Sr2Zn2InGa5 (space group C2)
functional: hybrid DFT (HSE06)
cell volume per atom: 21.8 Å3/atom

Al2Pt3Cu2 (space group R3m)
functional: DFT (PBEsol)
formation energy: -0.37 eV/atom

CdNbF6 (space group Fm-3m)
functional: MS1
remark: doubtful: the average over energy may be far from the value at the Fermi level itself, and can even change the other way
density of states N(E) averaged over approximately E_F ± 0.2 eV: 1.968 states/eV per atom

C2N2Te (space group Cmce)
functional: HSE06+D3
calculated band gap: 4.25 eV

Ag3Zn6Ga2BO12 (space group I222), +0.75% (010) biaxial strain
functional: DFT (PBEsol)
E(ε) − E(0): 0.431 meV/atom
mean biaxial stress (tension positive): 0.768 GPa

UAs (space group P6_3/mmc), optimized from the NiAs prototype
functional: DFT (PBEsol)
wavenumber of the lowest-lying optical phonon at the Brillouin zone centre (negative if imaginary): 92.23 cm-1

PbSnSe2 (space group Amm2)
functional: r²SCAN+rVV10
a-axis lattice constant: 4.316 Å
unit cell dimension b: 4.267 Å
lattice constant c: 11.88 Å
ρ_calc: 7.344 g/cm^3
avg. NN distance r_NN: 2.761 Å

VMoPt8 (space group P4/m)
functional: DFT (PBEsol)
formation energy: -0.33 eV/atom

wurtzite CdTe (space group P63mc)
functional: DFT (PBEsol)
compression modulus: 42 GPa
measured: CdTe (cubic, F-43m): bulk modulus 42.4 GPa (298 K)

NiRe2O8 (space group P-3), ↑↑↓ spin order
functional: SCAN+rVV10
largest on-site spin moment: 1.700 μ_B
relative energy E_rel (ferromagnetic start = 0): -0.003 meV per Ni atom

Zr3Ru2Cu (space group P4/mmm)
functional: PBEsol+DMFT
long-time d-shell moment in the paramagnet (maximum over sites): 0.038 μ_B
largest instantaneous d-electron local moment: 1.474 μ_B
effective mass enhancement: 1.033

MgAu2SiS2Se2 (space group C2)
functional: DFT (r2SCAN)
polycrystalline shear modulus in the Voigt-Reuss-Hill approximation: 11.77 GPa
modulus of elasticity (Hill average): 30.67 GPa
ν_VRH: 0.303
longitudinal wave velocity of the polycrystalline aggregate: 2.663 km/s
v_t (polycrystal): 1.415 km/s

NaLiZnTe2 (space group P3m1)
functional: DFT (r2SCAN)
cell volume per atom: 26.2 Å3/atom

C12H4F4Cl2O2 (space group P-1), 4 GPa
functional: rVV10
wavenumber of the lowest-lying optical phonon at the Brillouin zone centre (negative if imaginary): 61.02 cm-1

In2GaTe2S (space group P4mm), 1 GPa
functional: rev-vdW-DF2
cell volume per atom: 27.9 Å3/atom

TaCo3 (space group R-3m)
functional: DFT (r2SCAN)
cell volume per atom: 11.7 Å3/atom
measured: volume 12.21 Å³/atom (diffraction)

MnPd5 (space group Amm2)
functional: hybrid DFT (HSE06)
density of states N(E) averaged over approximately E_F ± 0.4 eV: 0.740 states/eV per atom
spin polarisation in the vicinity of the Fermi level: -20.41 %
largest on-site spin moment: 4.479 μ_B

HfZr3Sb2P2 (space group P3m1), -1% (10-10) biaxial strain
functional: vdW-DF
density of states N(E) averaged over approximately E_F ± 0.2 eV: 0.255 states/eV per atom

Ti3Mo4 (space group I4/mmm), -1.6% (001) biaxial strain
functional: MS-PBEl
density of states N(E) averaged over approximately E_F ± 0.2 eV: 0.996 states/eV per atom

1T-PtTe2, -1% (0001) biaxial strain
functional: OFR2
density of states N(E) averaged over approximately E_F ± 0.2 eV: 0.422 states/eV per atom
Fermi velocity averaged over the Fermi surface: 5.202 10⁵ m/s
E(ε) − E(0): 2.585 meV/atom
mean biaxial stress (tension positive): -1.715 GPa

TiPdNiAl (space group P-6m2), -1% biaxial strain in the (10-10) plane
functional: DFT (r2SCAN)
lattice constant c: 7.895 Å
ρ_calc: 6.966 g/cm^3
avg. NN distance r_NN: 2.496 Å
min. Ti–1NN distance: 2.618 Å
longest Ti–neighbour distance in the first coordination sphere: 2.971 Å
perpendicular strain ε_⊥ along the (10-10) normal: 0.894 %

GaAlNBi (space group P3m1)
functional: DFT (PBEsol)
formation energy: -0.12 eV/atom

Cs2RbKCd4Sb4 (space group C2/m)
functional: DFT (r2SCAN)
a-axis lattice constant: 24.09 Å
unit cell dimension b: 4.862 Å
lattice constant c: 8.405 Å
ρ_calc: 4.777 g/cm^3
avg. NN distance r_NN: 3.184 Å
angle between the a and c axes of the conventional cell: 110.4 °

W2Mo2S5Te3 (space group P3m1), -2.4% uniaxial strain along [11-20]
functional: PET-OMat-S+D3(BJ) (machine-learned potential)
cell volume per atom: 19.5 Å3/atom